Simulation summary

[DFT-PBE] Al4HfZrC5 in R3m: atomic volume = 12.0 Å³/atom
[AM05] Nb2AsP in Imm2: atomic volume = 16.4 Å³/atom
[PET-MAD-S 1.6 (machine-learned potential)] Cs2Pb2Cl3IBr2 in Pmm2: atomic volume = 40.6 Å³/atom
[PET-OMat-S (machine-learned potential)] ZrTiNb2N4 in R3m, under biaxial strain of +2% in the (0001) plane: atomic volume = 11.2 Å³/atom
[PET-OMat-S (machine-learned potential)] AsTe3 in R3m: atomic volume = 29.1 Å³/atom
[CHGNet 0.3.0 (machine-learned potential)] C in Fd-3m: atomic volume = 5.7 Å³/atom; vs experiment: volume 5.67 Å³/atom (diffraction)
[PET-OMat-S (machine-learned potential)] Ga3AlN2P2 in P3m1: atomic volume = 16.0 Å³/atom
[MACE-MPA-0 (machine-learned potential)] barium titanium trisulfide in P4mm: atomic volume = 22.8 Å³/atom; vs experiment: BaTiS3 (P63/mmc): volume 22.92 Å³/atom (diffraction)
[DFT-PBEsol] alpha-elemental tin: atomic volume = 35.4 Å³/atom; vs experiment: volume 34.19 Å³/atom (diffraction)
[rev-vdW-DF2] AgPO3 in R3m: atomic volume = 13.7 Å³/atom; vs experiment: AgPO3 (P21/c): volume 13.24 Å³/atom (293 K, diffraction)
[CHGNet 0.3.0 (machine-learned potential)] Ti3CN2 in P-3m1, under biaxial strain of +1% in the (0001) plane: atomic volume = 9.9 Å³/atom
[r²SCAN+D3(BJ)] Zr2TiSSe5 in Cm, under 1 GPa: atomic volume = 23.2 Å³/atom
[rev-vdW-DF2] MgLiBi in P4/nmm: atomic volume = 23.7 Å³/atom
[DFT-PBEsol] Y3AlO6 in R3, under biaxial strain of -0.8% in the (0001) plane: atomic volume = 12.4 Å³/atom
[PET-OMAD-S (machine-learned potential)] BaBiO2Br in I4mm, +2% axial strain in the [110] direction: atomic volume = 22.3 Å³/atom
[DFT (LDA)] BiSb3Te6 in R3m, under biaxial strain of -3% in the (0001) plane: atomic volume = 30.9 Å³/atom